Calculated properties

At the PBE level, orthorhombic K2Au2I3Cl3 [Fmm2] shows a cell volume per atom of 38 A^3/atom.
At the PBE+D3 level, orthorhombic AlB3N4 [Imm2] shows a cell volume per atom of 10 A^3/atom.
According to PBE+D3(BJ), monoclinic BiSbTe3 [P2/m] (+1% axial strain in the [010] direction) has a cell volume per atom of 33 A^3/atom.
According to r2SCAN, cubic HfTa3C4 [Pm-3m] has a cell volume per atom of 11 A^3/atom.
At the PET-OMat-S (machine-learned potential) level, trigonal SrMn2As2 [P-3m1] (-2% biaxial strain parallel to (0001)) (remark: not the ground state) shows a cell volume per atom of 21 A^3/atom.
At the PBEsol level, Pb6ZnSe7 [R-3m] (+2.4% uniaxial strain along [0001]) shows a cell volume per atom of 27 A^3/atom.
According to PBE, trigonal B3NP2 [P3m1] (+1.5% axial strain in the [11-20] direction) has a cell volume per atom of 10 A^3/atom.
At the CHGNet 0.3.0 (machine-learned potential) level, 27R-SiC [R3m] (+1.2% uniaxial strain along [1-100]) shows a cell volume per atom of 11 A^3/atom. As measured, unstrained SiC (27-layer polytype, R3m) has a volume of 10.34 Å³/atom (diffraction).
At the r2SCAN level, cubic Si7C [P-43m] (-4.5% biaxial strain parallel to (001)) shows a cell volume per atom of 16 A^3/atom.
According to PBEsol, Sn2AlTaO6 [P4/mmm] has a cell volume per atom of 12 A^3/atom.
At the PBE level, CeAgCuGe2 [I-4m2] shows a cell volume per atom of 19 A^3/atom.
According to PET-MAD-S 1.6+D3(BJ) (machine-learned potential), palladinite (PdO) has a cell volume per atom of 12 A^3/atom. In the lab, it shows a volume of 12.23 Å³/atom (diffraction).
At the PBE level, L10 AgAu [P4/mmm] (+2% uniaxial strain along [100]) shows a cell volume per atom of 18 A^3/atom.
According to PBEsol, tetragonal NaAgSc2Te2Se2 [P4/mmm] has a cell volume per atom of 23 A^3/atom.
At the PET-OMat-S (machine-learned potential) level, monoclinic Ni3Ga2Sb2 [C2/m] shows a cell volume per atom of 17 A^3/atom.
According to PBE, rutile SnO2 has a cell volume per atom of 13 A^3/atom. Measurements on it find a volume of 11.92 Å³/atom (diffraction).